According to PBE+D3(BJ), rhombohedral InTe in R3m, no. 160 (remark: doubtful: the gap is so narrow that the bands may be inverted) has a CBM effective mass of 0.05 m0. Experimentally, InTe (tetragonal, I4/mcm) has an electron mass of 0.09 m_e.
According to PBEsol, an antimony substitutional on tellurium (next to 2 Cd, 1 Mg and 1 Zn) in orthorhombic MgCd2ZnTe4 in Amm2, no. 38 (on 1 of 16 sublattice sites) has a substitutional energy of 1.7 eV.
At the SevenNet-0 (machine-learned potential) level, Hf4CN3 in Pm-3m shows an incompressibility of 258 GPa.
According to PBE, cubic LuH2(1 1 0) (film thickness 14.2 Å) has a calculated bandgap of 0.0 eV. In experiments on bulk LuH2 (cubic fluorite, Fm-3m), the band gap is 0 eV (metallic, no gap).